Within revPBE+D3(BJ), a neutral S vacancy (VS) in a sheet of Al2SSe (36-atom host supercell) (remark: doubtful) is found to have an electron affinity of 4.3 eV.
AgSnTeSe (R3m) was studied in MACE-MPA-0 (machine-learned potential), where its shear modulus (Hill average) equals 16.42 GPa, its Young's modulus (Hill average) equals 44.23 GPa, its elastic constant C11 equals 73.30 GPa, its elastic constant C12 equals 36.50 GPa, its elastic constant C13 equals 37.12 GPa and its elastic constant C33 equals 64.74 GPa.
A sheet of monoclinic Hf2S10Zr3 (C2/m) (1-layer-thick film) was studied in r²SCAN+D3(BJ) (remark: doubtful: differences from other cells or methods may come from unequal k-meshes, smearings or other settings), where its hole mass (harmonic mean over directions) equals 0.275 m_e.
monoclinic Co3Fe3Ni3PdPt2 (Pm) was studied in EAM (force field), where its bulk modulus equals 174 GPa.
Within MS2, the (11-20) surface plane of rhombohedral Pb5S4Se (R-3m) (slab thickness = 4.2 Å) is found to have an ionization energy of 4.9 eV.
The (10-10) surface plane of wurtzite AlAs (P63mc) (slab thickness = 10.3 Å) was studied in RPBE (remark: doubtful: it includes the strain energy of another functional's geometry), where its surface energy equals 0.5 J/m².
A sheet of GeBi2Te4 (R-3m) (2 layers) was studied in HSE06, where its theoretical smallest direct gap equals 1.104 eV. Measurements on bulk GeBi2Te4 (R-3m) find a band gap of 0.18 eV.
The (100) surface plane of epsilon-Ag3Sn (slab thickness = 7.2 Å) was studied in r2SCAN, where its mean distance to the nearest neighbour equals 2.940 Å, its distance between the film's outermost nuclei equals 5.091 Å and its shortest distance between two atoms equals 2.881 Å.
A Ga-on-Sn substitution (GaSn) in cubic AgSn2 (Fm-3m) (1/16 substitution) was studied in r2SCAN (remark: doubtful), where its density of states within about 0.4 eV of the Fermi level equals 0.460 states/eV per atom.
The (11-20) surface plane of rhombohedral C2ScTa (R-3m) (slab thickness = 4.8 Å) was studied in PBE, where its surface energy equals 3.3 J/m².
A sheet of orthorhombic PbSe (Cmcm) (3 monolayers) was studied in LDA, where its theoretical smallest direct gap equals 0.876 eV. In the lab, bulk PbSe (rocksalt, Fm-3m) shows a smallest direct gap of 0.29 eV (300 K).
α-SiZr was studied in PBE, where its volume equals 18 Å³ per atom. As measured, SiZr (Pnma) has a volume of 17.41 Å³/atom (diffraction).